Simulation summary

r²SCAN predicts that Ni₅Be₃H (P4/mmm) has a V/N of 8 A^3/atom.
r²SCAN predicts that YAu₂ (I4/mmm) has a V/N of 21 A^3/atom.
r2SCAN+rVV10 predicts that As₂O₃Te₂Cl₈ (P4̄3m) has a V/N of 29 A^3/atom.
r²SCAN gives BaSrNi₄P₄ (P4/mmm) a V/N of 18 A^3/atom.
r²SCAN predicts that KMgAlF₆ (Imma) has a V/N of 14 A^3/atom.
r²SCAN predicts that PtGeSe (Pmn2₁) has a V/N of 19 A^3/atom. In the lab, PtGeSe (Pca21) shows a volume of 18.24 Å³/atom (diffraction).
r²SCAN gives Zr₃Nb₄Zn (P4/mmm) a V/N of 19 A^3/atom.
r²SCAN predicts that NaPbSnH (P3m1) has a V/N of 26 A^3/atom.